When U2PN2 (P-3m1) is measured, the ordered moment is 1.7 μB (for U, 4 K, neutron diffraction).
Q: What does LDA+SOC give for U2PN2 in P-3m1?
A: The density of states within about 0.2 eV of the Fermi level is 2.169 states/eV per atom, the largest spin moment on one atom is 0.419 μB and the largest orbital moment on one atom, in size is 0.766 μB.

Q: What does hybrid DFT (HSE06) give for a (1 0 0)-oriented surface of AgSrBa2 in Pnma (12.7-Å-thick slab)?
A: The density of states within about 0.2 eV of the Fermi level is 1.025 states/eV per atom.

Q: What does hybrid DFT (HSE06) give for a (10-10)-oriented surface of Rh3MgCa2 in P63/mmc (14.2-Å-thick slab)?
A: The density of states within about 0.2 eV of the Fermi level is 0.508 states/eV per atom.

Task: estimate the DFT (PBEsol) result for a (1 0 1)-oriented surface of Al3FeMn2 in P4/mmm (10.8-Å-thick slab).
Answer: density of states within about 0.2 eV of the Fermi level 0.842 states/eV per atom, spin polarisation near the Fermi level -46.51 % and largest spin moment on one atom 3.435 μB

Q: What does OFR2 give for a (1 0 0)-oriented surface of RuYSi in P4/nmm (18.7-Å-thick slab)?
A: The density of states within about 0.2 eV of the Fermi level is 0.745 states/eV per atom.

Q: What does SOGGA give for the (101) surface of Y4Ag in I4/mmm (3.5 Å film)?
A: The density of states within about 0.2 eV of the Fermi level is 2.231 states/eV per atom.

Task: estimate the mBEEF result for a thin (100)-oriented layer of Al3Sc2Ge2 (slab thickness of about 10 Å, surface indexed in the ordered cell).
Answer: density of states within about 0.2 eV of the Fermi level 0.533 states/eV per atom

Task: estimate the r2SCAN+SOC result for InAu2La3Mg3 in P-62m.
Answer: density of states within about 0.2 eV of the Fermi level 0.708 states/eV per atom

Q: What does hybrid DFT (HSE06) give for a (1 1 0)-oriented surface of Ga2ScLa in Fm-3m (12.5-Å-thick slab)?
A: The density of states within about 0.2 eV of the Fermi level is 0.462 states/eV per atom.

Task: estimate the DFT (PBEsol) result for the (100) surface of MgSc2Pt2 in P4/mbm (3.7 Å film).
Answer: density of states within about 0.2 eV of the Fermi level 0.934 states/eV per atom

Task: estimate the DFT (PBEsol) result for the (100) surface of Hf3ZnGa3 in C2/m (9.5 Å film).
Answer: density of states within about 0.2 eV of the Fermi level 0.620 states/eV per atom

Q: What does rMGGAC give for a (11-20)-oriented surface of 1T-PdSe2 (7.5-Å-thick slab)?
A: The density of states within about 0.2 eV of the Fermi level is 0.439 states/eV per atom.

Q: What does DFT (r2SCAN) give for the (110) surface of V3Ru in Fm-3m (8.4 Å film)?
A: The density of states within about 0.2 eV of the Fermi level is 1.001 states/eV per atom.

Q: What does DFT (PBEsol) give for Pt2PdNi4 in R3m?
A: The density of states within about 0.2 eV of the Fermi level is 1.601 states/eV per atom, the spin polarisation near the Fermi level is -67.70 % and the largest spin moment on one atom is 0.832 μB.

Task: estimate the DFT (r2SCAN) result for a (1 1 0)-oriented surface of Pd3CoFe2 in P4/mmm (11.2-Å-thick slab).
Answer: density of states within about 0.2 eV of the Fermi level 0.730 states/eV per atom, spin polarisation near the Fermi level -70.48 % and largest spin moment on one atom 3.410 μB

Task: estimate the DFT (r2SCAN) result for a (1 0 0)-oriented surface of PdNbHf in P4/nmm (6.8-Å-thick slab).
Answer: density of states within about 0.2 eV of the Fermi level 0.952 states/eV per atom

Task: estimate the DFT-LDA result for Pd2NpGe2 in I4/mmm.
Answer: density of states within about 0.2 eV of the Fermi level 2.259 states/eV per atom, spin polarisation near the Fermi level 67.28 % and largest spin moment on one atom 3.519 μB

Q: What does rev-vdW-DF2 give for a (1 0 0)-oriented surface of CuLuAs2 in P4/nmm (9.5-Å-thick slab)?
A: The density of states within about 0.2 eV of the Fermi level is 0.338 states/eV per atom.

Q: What does GAM give for Al2Nb2Ti3 in R-3m?
A: The density of states within about 0.2 eV of the Fermi level is 1.175 states/eV per atom.

Q: What does hybrid DFT (HSE06) give for NaFeP in P4/nmm?
A: The density of states within about 0.2 eV of the Fermi level is 0.238 states/eV per atom.

Q: What does vdW-DF-cx give for the (001) surface of Mg3WN3 in Cmcm (6.6 Å film)?
A: The density of states within about 0.2 eV of the Fermi level is 0.246 states/eV per atom.

Task: estimate the DFT-LDA result for Y4Sc3 in I4/mmm.
Answer: density of states within about 0.2 eV of the Fermi level 1.629 states/eV per atom

Task: estimate the r2SCAN+SOC result for GaTi3N in P4/mbm.
Answer: density of states within about 0.2 eV of the Fermi level 0.701 states/eV per atom

Task: estimate the DFT (PBEsol) result for a (1 0 0)-oriented surface of AuPd5 in Cmmm (7.8-Å-thick slab).
Answer: density of states within about 0.2 eV of the Fermi level 1.851 states/eV per atom

Q: What does MS-PBEl give for Mo3TaCN in Imm2?
A: The density of states within about 0.2 eV of the Fermi level is 0.388 states/eV per atom.

Task: estimate the DFT (r2SCAN) result for the (101) surface of Ba3Sr4 in I4/mmm (9.5 Å film).
Answer: density of states within about 0.2 eV of the Fermi level 1.547 states/eV per atom

Task: estimate the DFT (r2SCAN) result for the (001) surface of LaPtAl in Pnma (7.8 Å film).
Answer: density of states within about 0.2 eV of the Fermi level 0.886 states/eV per atom

Task: estimate the PBEsol+SOC result for Ni2PdFe2 in P4/mbm.
Answer: density of states within about 0.2 eV of the Fermi level 0.733 states/eV per atom, largest spin moment on one atom 2.792 μB and largest orbital moment on one atom, in size 0.056 μB

Task: estimate the DFT (PBEsol) result for the (100) surface of LaRuIrP2 in P4/nmm (4.2 Å film) (remark: doubtful).
Answer: density of states within about 0.2 eV of the Fermi level 0.784 states/eV per atom

Q: What does SOGGA give for a (10-10)-oriented surface of CoRh in P-3m1 (4.5-Å-thick slab)?
A: The density of states within about 0.2 eV of the Fermi level is 1.441 states/eV per atom, the spin polarisation near the Fermi level is -24.92 % and the largest spin moment on one atom is 1.882 μB.

Q: What does r2SCAN+D3(BJ)-ATM+SOC give for the (100) surface of V5Ge in Cmmm (4.1 Å film)?
A: The density of states within about 0.2 eV of the Fermi level is 1.124 states/eV per atom.

Task: estimate the hybrid DFT (HSE06) result for a (0 1 0)-oriented surface of Y6SbTe3S2 in C2/m (18.5-Å-thick slab).
Answer: density of states within about 0.2 eV of the Fermi level 0.426 states/eV per atom